* Pb$_{2}$SSe (#166): SevenNet-0 (machine-learned potential) mean atomic volume 28.6 Å³ per atom
* RbLiTa$_{2}$O$_{6}$ (#225), external pressure of 2.5 GPa: AM05 mean atomic volume 12.4 Å³ per atom
* Cd4MgTe5 (R3m): PBEsol mean atomic volume 34.1 Å³ per atom
* cubic barium titanate (#221), uniaxial [001] strain of +4.5%: PET-MAD-S 1.6 (machine-learned potential) mean atomic volume 13.0 Å³ per atom; vs measured: unstrained BaTiO3 (Pm-3m): volume 12.89 Å³/atom (diffraction)
* AlB$_{6}$N$_{7}$ (#42), external pressure of 2 GPa: r2SCAN+D3(BJ) mean atomic volume 9.0 Å³ per atom
* NaBiO2 (R-3m): WC mean atomic volume 15.3 Å³ per atom; vs measured: NaBiO2 (C2/c): volume 15.60 Å³/atom (diffraction)
* SnS (P-6m2): r2SCAN mean atomic volume 24.3 Å³ per atom; vs measured: SnS (Pnma): volume 24.19 Å³/atom (diffraction)
* Li2SnF6 (P-31m), +0.5% uniaxial strain along [11-20]: r2SCAN mean atomic volume 10.7 Å³ per atom